Calculated properties

At the a learned potential, at 300 K with vibrations, on a structure that the potential relaxed and DFT didn't level, Y8SiP6 in No. 225 shows a V(300 K) from an ML potential including phonons of 24.15 A^3/atom.
According to a learned potential, at 300 K with vibrations, on a structure that the potential relaxed and DFT didn't, Ti2Ta7Al6 in No. 65 has a V(300 K) from an ML potential including phonons of 16.94 A^3/atom.
At the a learned potential, at 300 K with vibrations, on a structure that the potential relaxed and DFT didn't level, Sc2InS4 in No. 12 shows a V(300 K) from an ML potential including phonons of 22.83 A^3/atom.
At the a learned potential, at 300 K with vibrations, on a structure that the potential relaxed and DFT didn't level, CuMn2InTe4 in No. 121 shows a V(300 K) from an ML potential including phonons of 30.91 A^3/atom.
According to a learned potential, at 300 K with vibrations, on a structure that the potential relaxed and DFT didn't, Mg6Ni16As7 in No. 225 has a V(300 K) from an ML potential including phonons of 13.14 A^3/atom.
According to a learned potential, at 300 K with vibrations, on a structure that the potential relaxed and DFT didn't, LuBO3 in C2/c has a V(300 K) from an ML potential including phonons of 10.46 A^3/atom. Experiment gives LuBO3 (R-3c) a volume of 11.31 Å³/atom (diffraction).
At the a learned potential, at 300 K with vibrations, on a structure that the potential relaxed and DFT didn't level, TiNi4H in Cmmm shows a V(300 K) from an ML potential including phonons of 9.92 A^3/atom.
At the a learned potential, at 300 K with vibrations, on a structure that the potential relaxed and DFT didn't level, Mg3ZrNi8Ga3Ge in No. 221 shows a V(300 K) from an ML potential including phonons of 13.20 A^3/atom.
At the a learned potential, at 300 K with vibrations, on a structure that the potential relaxed and DFT didn't level, Cu10Sn3 in P63/m shows a V(300 K) from an ML potential including phonons of 14.10 A^3/atom. When it is measured, the volume is 14.02 Å³/atom (diffraction).
According to a learned potential, at 300 K with vibrations, on a structure that the potential relaxed and DFT didn't, La3Ag3Sb4 in No. 220 has a V(300 K) from an ML potential including phonons of 26.03 A^3/atom.
At the a learned potential, at 300 K with vibrations, on a structure that the potential relaxed and DFT didn't level, ordered K0.75Na2.25Bi in No. 221 shows a V(300 K) from an ML potential including phonons of 30.48 A^3/atom.
According to a learned potential, at 300 K with vibrations, on a structure that the potential relaxed and DFT didn't, Sr6Mg23Pb in Fm-3m has a V(300 K) from an ML potential including phonons of 28.58 A^3/atom.
According to a learned potential, at 300 K with vibrations, on a structure that the potential relaxed and DFT didn't, SrIr2O4 in No. 62 has a V(300 K) from an ML potential including phonons of 11.67 A^3/atom.
According to a learned potential, at 300 K with vibrations, on a structure that the potential relaxed and DFT didn't, MgNi2Sn in No. 225 has a V(300 K) from an ML potential including phonons of 14.42 A^3/atom. Experimentally, MgNi2Sn (Fm-3m) has a volume of 14.17 Å³/atom (diffraction).
At the a learned potential, at 300 K with vibrations, on a structure that the potential relaxed and DFT didn't level, Sc9W11Ge4Si12 in No. 6 shows a V(300 K) from an ML potential including phonons of 15.90 A^3/atom.
At the a learned potential, at 300 K with vibrations, on a structure that the potential relaxed and DFT didn't level, La4PdGa6Al6 in No. 229 shows a V(300 K) from an ML potential including phonons of 20.75 A^3/atom.